First-principles data

DFT (PBEsol) predicts that the (110) surface of BN in F-43m (9.0 Å film) has an IP of 6.68 eV.

DFT (PBE) gives InGa3PBi2Sb in Cm a mass density of 6.059 g cm⁻³, a mean nearest-neighbor separation of 2.602 Å, an a of 8.858 Å, a b lattice parameter of 8.792 Å, a unit-cell edge length c of 6.297 Å and a ∠(a, c) of the conventional cell of 90.24 degrees.

Experiment gives MnB (Pnma) a saturation moment per atom of 0.96 μB (extrapolated to 0 K). DFT-LDA predicts that FeB-type MnB in Pnma has a net magnetization of 0.85 μB per atom.

r2SCAN meta-GGA predicts that V(Ti)⁰ in cubic TiSrO₃ (35-atom cell, from the pure elements) has an E_form of 16.36 eV.

DFT (PBE) predicts that a (001)-oriented orthorhombic Ge surface in Cmcm (6.6 Å film, hydrogen-capped) (remark: doubtful: the k-points may have missed a band edge, or a crossing of bands) has a CBM depth below vacuum of 3.47 eV.

MACE-MPA-0 (machine-learned potential) gives rhombohedral CdCs₄AsP in R3m a volume of 47.6 A^3/atom.

DFT (PBEsol) predicts that monoclinic PbSn₂Si₂Ge₅ in C2 has a heat of formation of 0.10 eV/atom.

DFT (PBE) predicts that Hᵢ⁰ in trigonal InAs in P3m1 (36-atom cell) has a maximum host-atom displacement of 0.657 Å.

DFT (PBEsol) predicts that hexagonal GaAl₃Sr₄Ge₄ in P6̄m2 (remark: doubtful: the cell and its end members may not have kept one structure) has an alloy formation enthalpy from the P6̄m2 parent compounds SrAlGe and SrGaGe of 0.704 meV atom⁻¹.

DFT (PBE) predicts that the (010) surface of InGa2Sb3 in Imm2 (6.7 Å film) has a CBM depth below vacuum of 4.49 eV.

DFT (PBE) predicts that Nb₂SC MAX phase (remark: doubtful: it includes the strain energy of another functional's geometry) has a heat of formation of -0.84 eV/atom.

DFT (PBE) predicts that Ti2Nb2CoRu3 in Fmmm (remark: doubtful: it includes the strain energy of another functional's geometry) has an alloy formation enthalpy from the P4/mmm parent compounds TiNbRu₂ and TiNbCo₂ of -5.709 meV atom⁻¹.

DFT (PBE) gives TaIn3 in Fm-3m a mass density of 9.484 g cm⁻³, a mean nearest-neighbor separation of 3.103 Å, an a of 7.166 Å, an average distance from Ta to its 8 nearest neighbors of 3.103 Å and an average distance from In to its 8 nearest neighbors of 3.103 Å.

DFT (PBE) gives a neutral N vacancy (next to 1 Hf and 5 Zr) in HfZr3NbN5 in Cm (30-atom cell) a density of states N(E) averaged over approximately E_F ± 0.4 eV of 0.353 states/eV per atom.

As measured, SnCo2V (Fm-3m) has a volume of 13.37 Å³/atom (diffraction). DFT (PBE) gives full-Heusler SnCo₂V a volume of 13.6 A^3/atom.

Experiment gives bulk MgSiO3 (enstatite, Pbca) a band gap of 8.8 eV (300 K, normal-incidence specular reflectance). r2SCAN meta-GGA gives a (001)-oriented monoclinic MgSiO₃ surface in C2/m (16.7 Å film) a calculated lowest direct band-gap energy E_dir of 3.481 eV.

DFT (PBE) gives a (112̄0)-oriented trigonal Zn₃SSe₂ surface in P3m1 (4.0 Å film) a CBM depth below vacuum of 3.39 eV.

PBE+D3(BJ) gives a nanosheet of trigonal GaTlS₂ in P3m1 (1 layer) an energy of cleavage of 0.35 J/m^2.

DFT (PBEsol) predicts that orthorhombic In₃Sc₅N₈ in Cmm2 has a heat of formation of -1.21 eV/atom.

Stillinger-Weber (force field) gives zinc-blende CdS a Γ-point frequency of the computational cell's topmost phonon branch of 383.0 cm^-1.

DFT-LDA gives V(Al)⁰ (5-fold site) in rhombohedral Al₂O₃ in R3m (35-atom cell) a total spin magnetic moment of the cell of 2.969 μB and a largest on-site spin moment of 0.412 μB.

HSE06 hybrid DFT predicts that monoclinic CoIn₂Na₃O₆ in C2/m has a calculated lowest direct band-gap energy E_dir of 4.299 eV.

DFT (PBEsol) gives the (010) surface of M'-YTaO4 in P2/c (5.4 Å film) a mean nearest-neighbor separation of 1.943 Å, a slab thickness d between the centres of the outermost atoms of 4.522 Å and a shortest interatomic contact of 1.838 Å.

HSE06@PBE predicts that a (112̄0)-oriented trigonal PbSn₂SeTe₂ surface in P3m1 (8.8 Å film) has a calculated lowest direct band-gap energy E_dir of 1.116 eV.